AM05 gives L12 MnNi3 in Pm-3m a compression modulus of 201 GPa. LAK gives Mn3SO6 in R3 a largest atomic spin magnetic moment of 4.509 μ_B. PET-OMAD-S (machine-learned potential) predicts that TaNb5N6 in Cm has a Voigt–Reuss–Hill shear modulus of 172.8 GPa and an E_Hill of 434.2 GPa. rev-vdW-DF2 gives Pb3TeO6 in Cmcm an effective mass of electrons of 0.73 mₑ. DFT (PBEsol) gives InMo4Se8 in F-43m (uniaxial strain ∥ [110]: +3%) (remark: doubtful: the cells may differ in a second way, such as a distortion that only some of them made, so their differences needn't come from the stated change) a largest atomic spin magnetic moment of 0.192 μ_B, a total energy per atom referenced to zero strain of 1.198 meV per atom and a uniaxial stress (tension positive) of 2.377 GPa. DFT (LDA) gives α-cesium chloride (at 1.5 gigapascals) an average volume per atom of 29.5 Å³ per atom. Measurements on CsCl (Pm-3m) at ambient pressure find a volume of 34.84 Å³/atom (diffraction). DFT (LDA) predicts that Al2AsSb in P-4m2 (-3% uniaxial strain along [100], other dimensions held) has an effective mass of electrons of 0.19 mₑ. PET-MAD-S 1.6 (machine-learned potential) predicts that CuMgSe2 in P3m1 has a compression modulus of 53 GPa.